First-principles data

Task: estimate the rev-vdW-DF2 result for RuBi4I2 in I4/m, No. 87.
Answer: volume 34.2 Å³ per atom

Task: estimate the BLYP result for SrLaZn2Si2 in P-3m1, No. 164 (ε_biax = +2.25% in the (0001) plane).
Answer: volume 25.3 Å³ per atom

Q: What does MACE-MPA-0 (machine-learned potential) give for SrNbPO2 in P4/mmm, No. 123?
A: The volume is 17.1 Å³ per atom.

Task: estimate the r²SCAN result for AgAlGeS4 in I-4, No. 82 (uniaxially strained by +2% along [001]).
Answer: volume 22.7 Å³ per atom

Q: What does LDA+U give for Cs2FeBrF6 in I4/mmm, No. 139 (magnetic moments reversed on every other (101) plane) (remark: doubtful: the cells may differ in a second way, such as a distortion that only some of them made, so their differences needn't come from the stated change)?
A: The volume is 17.3 Å³ per atom.

Q: What does r²SCAN give for Au2CuSn in Fm-3m, No. 225?
A: The volume is 17.7 Å³ per atom.

Task: estimate the MS-PBEl result for CeMnCuGe2 in I-4m2, No. 119.
Answer: volume 17.8 Å³ per atom

Task: estimate the PET-OMAD-S (machine-learned potential) result for PbSnSe2 in P4/mmm, No. 123.
Answer: volume 27.4 Å³ per atom

Q: What does r²SCAN give for GaCoF6 in R-3, No. 148 (uniaxially strained by +1.5% along [0001])?
A: The volume is 11.6 Å³ per atom.

Q: What does vdW-DF3-opt1 give for Zr3Rh2Ga4 in P-6, No. 174 (at 16 GPa)?
A: The volume is 15.5 Å³ per atom.

Task: estimate the DFT-LDA result for ZrTi2VC4 in C2/m (-2.4% biaxial strain in the (001) plane).
Answer: volume 9.8 Å³ per atom

Q: What does PET-OMat-S (machine-learned potential) give for Y2Fe8SiGe in Immm?
A: The volume is 14.3 Å³ per atom.

Q: What does WC give for BAl2Sb2As in P3m1, No. 156?
A: The volume is 23.7 Å³ per atom.

Task: estimate the PET-OMat-S (machine-learned potential) result for IrNiCuAl2 in P3m1, No. 156 (at 3 GPa).
Answer: volume 14.1 Å³ per atom

Task: estimate the HISS result for Pd2BiTe in P-6m2, No. 187 (uniaxially strained by -2.4% along [1-100]).
Answer: volume 21.7 Å³ per atom

Q: What does DFT-LDA give for potassium hexafluorobromate in R-3m, No. 166?
A: The volume is 13.6 Å³ per atom.

Q: What does WC give for MnFe2Al3 in Cmmm, No. 65 (at 2 GPa)?
A: The volume is 11.8 Å³ per atom.

Q: What does r2SCAN+D3(BJ) give for C4H6N6S3 in C2/c?
A: The volume is 11.7 Å³ per atom.

Task: estimate the GGA-PBEsol result for Co3Cu5 in P4mm, No. 99.
Answer: volume 11.1 Å³ per atom

Task: estimate the GGA-PBEsol result for Cd2ZnTe3 in Immm.
Answer: volume 25.6 Å³ per atom

Task: estimate the DFT-LDA result for Ag2AlGaSSe3 in P1, No. 1.
Answer: volume 22.5 Å³ per atom

Task: estimate the HSE06+D3(BJ) result for C5H13N3O3 in P-1, No. 2.
Answer: volume 9.0 Å³ per atom
In the lab, it shows a volume of 9.02 Å³/atom (120 K, diffraction).

Task: estimate the GGA-PBEsol result for BaSc2SnO6 in P4/mmm, No. 123.
Answer: volume 13.5 Å³ per atom

Task: estimate the r2SCAN+D3(BJ) result for TaWV2S8 in Pmm2 (spins alternating (010) planes).
Answer: volume 18.1 Å³ per atom